DFT results

Formula & Symmetry & Functional & Rigidity modulus [GPa] & E-modulus [GPa] & Poisson's ratio σ & ρ [g/cm³] & Hydrostatic bulk modulus [GPa] & Universal elastic anisotropy (A$_{U}$) & experiment \\
\hline
Ca$_{5}$Cu$_{2}$Cd & I4/mcm & DFT-r2SCAN & 14.6 & 37.8 & 0.30 & 3.18 & 30.8 & 0.25 & - \\
La$_{3}$SnO$_{3}$ & C2/m & DFT-r2SCAN & 34.2 & 90.1 & 0.32 & 6.13 & 80.4 & 0.37 & - \\
W$_{3}$MoTe$_{6}$Se$_{2}$ & P-6m2 & r2SCAN+rVV10 & 33.3 & 79.3 & 0.19 & 8.94 & 35.3 & 2.6 & - \\
La$_{3}$SbTe$_{2}$ & P-3m1 & r2SCAN+rVV10 & 30.3 & 77.7 & 0.28 & 6.44 & 59.6 & 3.0 & - \\
Ag$_{3}$PdF$_{7}$ & Cm & DFT-r2SCAN & 12.4 & 34.5 & 0.39 & 6.06 & 50.6 & 1.9 & - \\
MgSe & Pmmn & r2SCAN+rVV10 & 12.2 & 32.5 & 0.33 & 3.09 & 29.3 & 1.4 & MgSe (Fm-3m): bulk modulus = 62.8 GPa (powder, energy-dispersive X-ray diffraction under pressure); MgSe (phase not stated): density = 4.21 g/cm³ \\
β-NbPd$_{3}$ & - & DFT-r2SCAN & 84.5 & 224 & 0.33 & 11.2 & 216 & 0.18 & - \\
Mo2AsP & Imm2 & DFT-r2SCAN & 105 & 271 & 0.29 & 8.07 & 210 & 0.50 & - \\
DyNi2B2 & C2/c & DFT-r2SCAN & 73.4 & 193 & 0.32 & 8.39 & 174 & 0.87 & - \\
CoFe(PO4)2 & P1 & r2SCAN+U & 38.2 & 105 & 0.37 & 3.59 & 132 & 1.5 & - \\
Zr$_{2}$Ni$_{2}$Sn & P4$_{2}$/mnm & DFT-r2SCAN & 68.8 & 178 & 0.29 & 8.16 & 145 & 0.03 & - \\
Pr$_{2}$ThS$_{5}$ & Pnma & DFT-r2SCAN & 40.0 & 102 & 0.27 & 5.83 & 74.2 & 0.10 & - \\
Zr$_{5}$CdPb$_{3}$ & P6$_{3}$/mcm & DFT-r2SCAN & 57.1 & 145 & 0.27 & 9.66 & 105 & 0.14 & - \\
SrLaAu$_{3}$ & Cmcm & DFT-r2SCAN & 19.7 & 53.3 & 0.35 & 10.1 & 58.0 & 0.85 & - \\
V$_{3}$GeN & Cmcm & DFT-r2SCAN & 84.4 & 223 & 0.32 & 6.78 & 204 & 1.3 & - \\
La$_{8}$Ge$_{3}$AsTe$_{4}$ & R-3m & r2SCAN+rVV10 & 35.6 & 89.2 & 0.25 & 6.16 & 60.1 & 1.3 & - \\
AuCrTe4 & P2/m & r2SCAN+rVV10 & 25.8 & 62.9 & 0.22 & 7.59 & 35.0 & 1.1 & - \\
Cr$_{2}$MnSi & Immm & DFT-r2SCAN & 140 & 321 & 0.15 & 6.89 & 147 & 0.19 & - \\
AgVO3 & P21/m & DFT-r2SCAN & 14.6 & 40.6 & 0.39 & 4.63 & 51.9 & 6.9 & AgVO3 (orthorhombic): density = 5200 kg/m³ \\
CaRuCu & Imma & DFT-r2SCAN & 46.7 & 123 & 0.31 & 6.62 & 107 & 0.73 & - \\
WRhPt$_{2}$ & Pmmn & DFT-r2SCAN & 109 & 292 & 0.34 & 19 & 307 & 0.76 & - \\
Mg$_{2}$RhCu$_{2}$ & R-3m & DFT-r2SCAN & 34.8 & 93.8 & 0.35 & 6.49 & 102 & 6.1 & - \\
CaHfTeO6 & P-31c & DFT-r2SCAN & 53.3 & 137 & 0.28 & 6.01 & 92.1 & 0.84 & - \\
V$_{6}$IrPd & Pm-3 & DFT-r2SCAN & 108 & 280 & 0.30 & 9.27 & 234 & 0.29 & - \\
V$_{5}$MoRu$_{4}$ & P4/mmm & DFT-r2SCAN & 103 & 272 & 0.32 & 9.23 & 251 & 0.02 & - \\
SrMn$_{3}$Cr$_{4}$O$_{12}$ & Im-3 & r2SCAN+U & 103 & 268 & 0.29 & 5.40 & 217 & 0.00 & - \\
Ti$_{3}$Ta$_{2}$Nb$_{2}$ & C2/m & DFT-r2SCAN & 41.5 & 114 & 0.37 & 9.30 & 148 & 0.32 & - \\
Y$_{4}$MgAgZn$_{2}$ & R-3m & DFT-r2SCAN & 31.2 & 79.7 & 0.28 & 5.34 & 60.1 & 0.55 & - \\
Sr3SbO6 & R-3 & DFT-r2SCAN & 30.5 & 82.5 & 0.35 & 4.81 & 91.5 & 0.20 & - \\
NbNi$_{2}$Al$_{3}$ & P4/mmm & DFT-r2SCAN & 87.7 & 224 & 0.28 & 6.05 & 168 & 0.78 & - \\
Tutton's salt Cs$_{2}$Fe(SO$_{4}$)$_{2}$·6H$_{2}$O & - & r2SCAN+U & 8.7 & 23.5 & 0.35 & 2.82 & 25.4 & 0.84 & density = 2.791 g/cm³ (293 K) \\
VCr$_{2}$Mn$_{3}$ & P4/mmm & DFT-r2SCAN & 78.9 & 184 & 0.17 & 6.35 & 91.8 & 0.07 & - \\